Calculated properties

Formula  Symmetry  Case  Functional  Remark  Result  experiment
MgLa2VO6  R-3  -  M06-SX  -  net magnetic moment μ 0.10 μ_B/atom  -
intermetallic NiCuIn4  P4/mmm  -  HSE06  -  K0 76 GPa  -
intermetallic MnCo3  R-3m  -  SevenNet-l3i5 (machine-learned potential)  -  mean atomic volume 10.3 Å³ per atom  -
kesterite Cu2ZnSnSe4  I-4  +2% biaxial strain in the (001) plane  r2SCAN  -  lowest zone-center optical phonon frequency (negative if imaginary) 60.58 cm⁻¹; lattice thermal conductivity (κxx + κyy + κzz)/3 at 300 K 5.800 W/(m·K); phonon thermal conductivity κph in the plane normal to c at 300 K 5.728 W/(m·K); c-axis phonon thermal conductivity κph at T = 300 K 5.943 W/(m·K); κl,avg (300 K, no isotope scattering) 5.849 W/(m·K)  Cu2ZnSnSe4 (I-4): thermal conductivity 3.75 W/(m K) (at slightly above 300 K, on a pressed powder); unstrained Cu2ZnSnSe4 (I-4): thermal conductivity 3.3 W/(m K) (300 K)
intermetallic LaZr5Al4  P4/mmm  -  r2SCAN  -  formation enthalpy -0.33 eV/atom  -
Al  P6/mmm  -  r2SCAN  -  lowest zone-center optical phonon frequency (negative if imaginary) -90.78 cm⁻¹  -
Ag2Bi2SeTe3  C2/m  -  mBEEF  doubtful: it includes the strain energy of another functional's geometry  formation enthalpy -0.14 eV/atom  -
platinum silicide (PtSi)  Pm-3m  lattice fixed to that of RuSi  TM  -  density of states N(E) averaged over approximately EF ± 0.2 eV 0.260 states/eV per atom; average Fermi velocity 11.19 10⁵ m/s  -
Ca3As2P  P-62m  +1.5% axial strain in the [0001] direction  PBEsol  -  lowest zone-center optical phonon frequency (negative if imaginary) 92.78 cm⁻¹  -
barium indium oxide (BaIn2O4)  P21/m  -  HSE06  -  mean atomic volume 15.7 Å³ per atom  BaIn2O4 (P21/c): volume 14.68 Å³/atom (diffraction)
intermetallic Sc3PtGa5  P-62m  -  PET-OMat-S (machine-learned potential)  -  C44 76.10 GPa; Hill-averaged Poisson ratio 0.241; isotropic aggregate VP 4.982 km/s; polycrystalline shear wave velocity 2.909 km/s; elastic Debye temperature θD 367.4 K  -
ZnMoO4  I41/a  at 4 GPa  HSE06  -  computed min. direct gap 3.388 eV  ZnMoO4 (P2/c): optical gap 3.17 eV (at an unstated temperature, by optical absorption, on a powder of microcrystals)
ordered SrCdSi0.5Ge0.5  P4mm  -  HISS  -  computed band gap Eg 0.00 eV  -
scandium lanthanum silicide (ScLaSi2)  Amm2  -  r2SCAN  -  bulk resistivity at room temperature 54.4 uOhm cm  -
ZrP2O6F2  P-3m1  (0001) biaxial strain, ε = +3%  LDA  -  computed band gap Eg 3.67 eV  -
HfMo3SSe5Te2  Pm  -  rVV10  -  formation enthalpy -0.60 eV/atom  -
Si5CGe4  R3m  -3% axial strain in the [0001] direction  HSE06  -  mean atomic volume 18.7 Å³ per atom  -
Sr3CaMg2  P4/mmm  -  PET-OMAD-S (machine-learned potential)  without LO-TO splitting  highest-frequency Γ mode without LO–TO splitting 167 cm⁻¹  -
Sr3AsClBr2  P4/mmm  -  LDA  -  K0 38 GPa  -
YScOSe2  P4/nmm  -  HSE06  -  lowest zone-center optical phonon frequency (negative if imaginary) 27.90 cm⁻¹  -
calcium tin oxide (Ca6SnO8)  Fm-3m  at p = 3 GPa  HSE06  -  computed band gap Eg 5.02 eV  -
CaSiF6  Fm-3m  -  AM05  without LO-TO splitting  highest-frequency Γ mode without LO–TO splitting 704 cm⁻¹  -
potassium rhodium selenide (KRhSe2)  P-3m1  -  MACE-MPA-0 (machine-learned potential)  -  formation enthalpy -0.71 eV/atom  -
WTiGeSi3  P4/mmm  -  PBEsol  -  bulk resistivity at room temperature 19.5 uOhm cm  -